r²SCAN+rVV10 predicts that 3R graphite (carbon) (+2% uniaxial deformation along [0001]) has a mean transverse strain ε$_{trans}$ of 0.007 %.
hybrid DFT (HSE06) predicts that tetragonal Cu$_2$BiScSe$_4$ (space group I$\bar{4}$2m, tetragonal) has a formation energy of -0.7 eV per atom.
hybrid DFT (HSE06) predicts that trigonal In$_5$AlN$_4$P$_2$ (space group P3m1, trigonal) has a computed electronic band gap of 0.0 eV.
PET-OMat-S (machine-learned potential) predicts that rhombohedral TlSbTe$_2$ (thallium antimony telluride) (space group R3m, rhombohedral) has a volume of 35 A^3/atom. In the lab, TlSbTe2 (R-3m) shows a volume of 32.93 Å³/atom (diffraction).
EV93 gives CuGa2AsSe2 (space group I-4m2) (remark: doubtful: the gap is so narrow that the bands may be inverted) an electron effective mass m* of 0.05 mₑ.
PET-OMAD-S (machine-learned potential) gives W3Pd2 (space group I4/mmm) an elastic stiffness coefficient c$_{11}$ of 495.2 GPa, an elastic stiffness coefficient c$_{12}$ of 145.3 GPa, an elastic stiffness coefficient c$_{13}$ of 185.2 GPa, an elastic stiffness coefficient c$_{33}$ of 396.7 GPa and an elastic stiffness coefficient c$_{44}$ of 48.90 GPa.
MACE-MPA-0 (machine-learned potential) predicts that Sc3Au4 (space group I4/mmm) has a compression modulus of 94 GPa.
GW (G0W0 from HSE06) gives orthorhombic cadmium titanate (space group Pnma, orthorhombic) a median optical transition energy E$_{med}$ of 7.124 eV.